DFT results

Within DFT (PBEsol), tetragonal Cd₃WN₄ (I4̄2m) is found to have a bulk modulus of 132 GPa. Within PET-MAD-S 1.6 (machine-learned potential), PbMg2S2Se (Cmc21) is found to have a lowest optical phonon at the zone centre (negative if imaginary) of 46.45 cm⁻¹. stannite Cu₂CdGeS₄ was studied in DFT (PBEsol), where its energy of formation equals -0.4 eV per atom. Within r2SCAN meta-GGA, tetragonal Rb₂SO₂F₄ (I4/mmm) is found to have an energy of formation of -2.1 eV per atom. monoclinic Sr₄GeTeI₂ (P2/m) (uniaxial [100] strain of +1.5%) was studied in r²SCAN-L, where its volume equals 39 Å³ per atom. Within DFT (PBEsol), tetragonal HfTiMoNi (P4mm) (fixed HfTiMoPd cell) is found to have a density of states within about 0.2 eV of the Fermi level of 0.893 states/eV per atom, a mean Fermi velocity of 3.172 10⁵ m/s, a Drude plasma energy (mean over directions) of 4.332 eV, a Drude plasma energy (in the basal plane) of 4.586 eV, a Drude plasma energy (along c) of 3.772 eV and a resistivity times mean free path, ρλ (mean over directions) of 10.63 10⁻¹⁶ Ω m². Within DFT (PBEsol), rhombohedral BaPdAlIn (R3m) (fixed BaPdZnIn cell) is found to have a density of states within about 0.2 eV of the Fermi level of 0.717 states/eV per atom and a mean Fermi velocity of 3.974 10⁵ m/s. Within SCAN+rVV10, TaHfWMo (P4mm) (on the lattice of TaNbWMo) is found to have a density of states within about 0.2 eV of the Fermi level of 1.049 states/eV per atom and a mean Fermi velocity of 5.372 10⁵ m/s. Within HSE06 hybrid DFT, TiHg (Pmma) (on the lattice of TiAu) is found to have a lowest optical phonon at the zone centre (negative if imaginary) of 71.53 cm⁻¹. Within r2SCAN meta-GGA, triclinic NaSr₂InI₂Br₄ (P1) is found to have a lowest optical phonon at the zone centre (negative if imaginary) of 25.67 cm⁻¹, a mean electronic relative permittivity of 3.251 and a long-wavelength refractive index (mean over directions) of 1.803. Within HSE06 hybrid DFT, cubic NbRuCuAl (F4̄3m) is found to have a calculated band gap of 0.0 eV. In the lab, GaN (F-43m) shows a highest zone-centre phonon of 552 cm⁻¹. Within r2SCAN meta-GGA, rock-salt GaN (Fm3̄m) (remark: without LO-TO splitting) is found to have a top optical phonon of 264 cm⁻¹. Within PET-OMat-S+D3(BJ) (machine-learned potential), tetragonal ordered Mg₀.₈Zn₀.₂O (I4/mmm) (under biaxial strain of -1.2% in the (001) plane) is found to have a volume of 9 Å³ per atom. MoAuAl (I4mm) (on the lattice of NbAuAl) was studied in r²SCAN-L, where its density of states within about 0.2 eV of the Fermi level equals 0.943 states/eV per atom and its mean Fermi velocity equals 2.884 10⁵ m/s. orthorhombic InBiS₃ (Pnma) was studied in DFT (PBEsol), where its transverse speed of sound in a polycrystal equals 1.690 km/s and its elastic Debye temperature equals 196.4 K. tetragonal CaAlGa₃ (I4̄m2) was studied in DFT (PBEsol), where its resistivity times mean free path, ρλ (along c) equals 37.47 10⁻¹⁶ Ω m². Within PET-OMat-S (machine-learned potential), DyZr2N3 (P-3m1) is found to have a volume of 13 Å³ per atom. Within HSE06 hybrid DFT, orthorhombic In₃SbS₂ (Immm) (at a pressure of 0.5 GPa) (remark: without LO-TO splitting) is found to have a top optical phonon of 191 cm⁻¹. Within HSE06+BSE, K2S2O5 (P21/m) (-0.75% biaxial strain in the (001) plane) is found to have a binding energy of the lowest direct exciton of 2.064 eV, an energy of the lowest bright exciton of 2.892 eV and a refractive index at 589 nm with excitons of 1.728. rhombohedral ScFBrI (R3m) was studied in vdW-DF2, where its volume equals 25 Å³ per atom. Within WC, rhombohedral Cu₂SnSb (R3̄m) (remark: doubtful: it includes the strain energy of another functional's geometry) is found to have an energy of formation of 0.1 eV per atom. W8Hg (I4/mmm) was studied in r2SCAN meta-GGA, where its lowest optical phonon at the zone centre (negative if imaginary) equals 64.47 cm⁻¹. Within DFT (PBEsol), tetragonal AuAgSn (P4/nmm) is found to have a lowest optical phonon at the zone centre (negative if imaginary) of 41.93 cm⁻¹, a resistivity from phonons at 300 K (in the basal plane) of 9.696 μΩ cm, a resistivity from phonons at 300 K (along c) of 12.21 μΩ cm, an electron-phonon coupling constant λ of 0.494 and an electrons' mean free path at 300 K of 10.02 nm. tetragonal Mg₂CdZnO₄ (P4mm) was studied in DFT (PBEsol), where its static permittivity equals 24. Within vdW-DF3-opt2, hexagonal-diamond Ge (P6₃/mmc) (under biaxial strain of +1.2% in the (112̄0) plane) is found to have an energy relative to the unstrained cell of 3.170 meV/atom and a mean in-plane stress, positive in tension of 1.734 GPa. Within AM05, orthorhombic Na₃Ba₂CaP₂Bi (Amm2) (remark: doubtful) is found to have a mean electronic relative permittivity of 10.08 and a long-wavelength refractive index (mean over directions) of 3.175. tetragonal ordered PbSe₀.₅Te₀.₅ (P4/nmm) (under biaxial strain of +1.6% in the (001) plane) was studied in r²SCAN+rVV10, where its energy relative to the unstrained cell equals 6.547 meV/atom and its mean in-plane stress, positive in tension equals 1.979 GPa. KAgF6 (R-3m) was studied in DFT (PBEsol) (remark: doubtful), where its mean electron mass equals 2.71 electron masses. Within r2SCAN meta-GGA, Mg2ZrPt4Ge (P4/mmm) is found to have a density of 12.67 g/cm³, a mean distance to the nearest neighbour of 2.758 Å, a lattice constant a of 4.279 Å, a lattice constant c of 7.105 Å and a mean distance from the Pt site to its 14 nearest neighbours of 2.961 Å. CsRb2InCl6 (R3) was studied in DFT (PBEsol) (remark: doubtful), where its hole mass (harmonic mean over directions) equals 6.413 m_e. hexagonal NbMo₃Se₈ (P6̄m2) was studied in rVV10, where its volume equals 22 Å³ per atom. NaLiZnSe2 (P3m1) was studied in r2SCAN meta-GGA, where its volume equals 21 Å³ per atom.